DFT results

compound	space group	case	functional	result	experiment
chalcopyrite CuAlSe₂	-	Ni substituting for Cu, 10% Ni substitution	HSE06	cell parameter a 5.650 Å; c-axis length 10.99 Å; average nearest-neighbor distance at the 4-coordinate dopant site 2.439 Å; volume change per atom 0.015 %	-
Mg3RhAg2	P4/mmm	In substituting for Mg (13-fold site), 1 in 12	r²SCAN	cell parameter a 3.156 Å; c-axis length 10.28 Å; average nearest-neighbor distance at the 13-coordinate dopant site 2.929 Å; volume change per atom 1.088 %	-
PrCuSb₂	P4/nmm, No. 129	-	PBEsol	cell parameter a 4.316 Å; c-axis length 9.747 Å; ρ_calc 8.193 g/cc; mean nearest-neighbour distance 2.879 Å; closest atom–atom distance 2.645 Å	a = 4.306, c = 10.164 Å (diffraction)
L12 TiIr3	Pm-3m	Pt substituting for Ti, 1 in 8	r²SCAN	cell parameter a 3.855 Å; average nearest-neighbor distance at the 12-coordinate dopant site 2.718 Å; volume change per atom 0.272 %	-
Si₄CSn₂Ge	P-4m2, No. 115	-	r²SCAN	cell parameter a 3.842 Å; c-axis length 11.24 Å; ρ_calc 4.347 g/cc; mean nearest-neighbour distance 2.322 Å; mean interatomic distance between germanium and its 4 nearest neighbouring atoms 2.377 Å; mean interatomic distance between tin and its 4 nearest neighbouring atoms 2.529 Å	-
Ca₂Ni₄AlSi₃	C222, No. 21	Ge substituting for Si (4-fold site), 1-in-9 replacement	r²SCAN	cell parameter a 5.591 Å; unit cell dimension b 5.616 Å; c-axis length 9.775 Å; average nearest-neighbor distance at the 4-coordinate dopant site 2.448 Å; volume change per atom 0.598 %	-
HfZrCS	P-6m2, No. 187	P substituting for S (next to 6 Hf), 1-in-8 replacement	r²SCAN	cell parameter a 3.407 Å; c-axis length 12.11 Å; average nearest-neighbor distance at the 6-coordinate dopant site 2.645 Å; volume change per atom 0.176 %	-
CaY₂Se₄	Imma, No. 74	Cl substituting for Se (4-fold site), 1-in-32 replacement	r²SCAN	cell parameter a 8.270 Å; unit cell dimension b 8.298 Å; c-axis length 11.52 Å; average nearest-neighbor distance at the 4-coordinate dopant site 2.936 Å; volume change per atom -0.414 %	-